Computed values

Ge3SiO8 [C2] by DFT (PBE) -> lowest optical phonon at the zone centre (negative if imaginary) 67.08 cm⁻¹, mean electronic relative permittivity 2.709, long-wavelength refractive index (mean over directions) 1.646
Ga$_{3}$AlN$_{4}$ [R-3m], +0.75% (0001) biaxial strain by r²SCAN+D3(BJ) (remark: doubtful) -> hole mass (harmonic mean over directions) 0.711 m_e
LiHV2O6 [R3], on the lattice of LiHNb2O6 by DFT (PBE) (remark: without LO-TO splitting) -> highest zone-center phonon 1170 cm⁻¹
Pt3PdGeSi3 [Pm] by PET-MAD-S 1.6 (machine-learned potential) -> formation energy -0.60 eV per atom
MgZnSi2O6 [R3], on the lattice of MgZnGe2O6 by revPBE -> electron effective mass 0.31 electron masses
Li$_{2}$CaTa$_{2}$O$_{7}$ [I4/mmm] by r2SCAN meta-GGA -> electron effective mass 0.45 electron masses
SiSn [Pmm2] by DFT (PBE) -> volume 27.6 Å³ per atom
SnGe [Fmmm], strained +2.25% in shear between [010] and [100] by DFT (PBE) -> density of states within about 0.2 eV of the Fermi level 0.406 states/eV per atom, energy relative to the unstrained cell 1.243 meV/atom, shear stress 0.648 GPa
BiSbTe$_{3}$, nanosheet by DFT (PBE) -> lattice constant a 4.359 Å, lattice constant b 7.566 Å, mean distance to the nearest neighbour 3.041 Å, height between the outermost atoms 7.500 Å
Sc$_{4}$SeTe$_{5}$ [R-3m] by rev-vdW-DF2 -> volume 28.2 Å³ per atom
HfZr$_{2}$CN$_{2}$ [P-3m1] by MACE-MPA-0 (machine-learned potential) -> bulk modulus 260 GPa
HfTa$_{2}$NbO$_{8}$ [Imm2], -1% strain applied along the [010] axis by r2SCAN meta-GGA -> volume 11.9 Å³ per atom
bismuth chromite [R32] by r2SCAN meta-GGA -> electron effective mass 1.29 electron masses
iridium monosilicide [P2$_{1}$3] by revPBE -> calculated band gap 0.00 eV
Ba2YTaO6 [Fm-3m], -2% uniaxial strain along [110] by DFT (PBE) -> volume 15.3 Å³ per atom
W4S3Se4Te [P3m1] by GFN1-xTB (tight binding) -> volume 18.1 Å³ per atom
MoPtSi [F-43m] by DFT (PBE) -> formation energy 0.06 eV per atom
Ga$_{3}$Al$_{3}$P$_{5}$As [Pmm2], -1% strain applied along the [100] axis by DFT (PBE) -> hole mass (harmonic mean over directions) 0.275 m_e, energy relative to the unstrained cell 0.880 meV/atom, uniaxial stress, positive in tension -1.272 GPa
Mo$_{6}$CoPt [Pm-3] by MACE-MPA-0 (machine-learned potential) -> bulk modulus 274 GPa
MgCu2-type SrAl$_{2}$ [Fd-3m] by SevenNet-0 (machine-learned potential) -> volume 23.7 Å³ per atom
ZnCd$_{3}$S$_{4}$ [Amm2], Ima2-type ordering by PET-MAD-S 1.6 (machine-learned potential) -> volume 23.8 Å³ per atom
TaTi$_{2}$C$_{2}$Si [P-6m2], uniaxial ε_[11-20] = +1.6%, ε$_{⊥}$ = 0 by DFT-LDA -> density of states within about 0.4 eV of the Fermi level 0.357 states/eV per atom, energy relative to the unstrained cell 2.608 meV/atom, uniaxial stress, positive in tension 5.412 GPa
α-beryllium sulphate by DFT (PBEsol) -> volume 11.9 Å³ per atom; vs measured: volume 11.59 Å³/atom (diffraction)
PdCo$_{3}$ [Pm-3m], same cell size and shape as PdCu$_{3}$ by PET-OMat-S (machine-learned potential) (remark: without LO-TO splitting) -> highest zone-center phonon 204 cm⁻¹
ZrBeSi [P6$_{3}$/mmc] by WC -> volume 14.3 Å³ per atom
HfNbCSi [R3m] by LAK (remark: doubtful: it includes the strain energy of another functional's geometry) -> formation energy -0.51 eV per atom
HfZrN$_{2}$ [P4/mmm] by DFT (PBEsol) -> volume 11.6 Å³ per atom
TaV3C4 [Pm-3m] by MACE-MPA-0 (machine-learned potential) -> volume 9.6 Å³ per atom
HgBe$_{7}$Te$_{8}$ [Pm] by DFT (PBEsol) -> hole mass (harmonic mean over directions) 0.302 m_e
SnSiGe$_{2}$ [P3m1], 1.5 GPa by GFN1-xTB (tight binding) -> volume 24.8 Å³ per atom
Li2Fe2PAs [P4mm] by MACE-MPA-0 (machine-learned potential) -> volume 13.9 Å³ per atom
Hg$_{8}$S$_{7}$Se [P3m1] by DFT (PBEsol) -> density 7.606 g/cm³, mean distance to the nearest neighbour 2.557 Å, lattice constant a 4.190 Å, lattice constant c 27.40 Å, mean distance from the Hg site to its 4 nearest neighbours 2.567 Å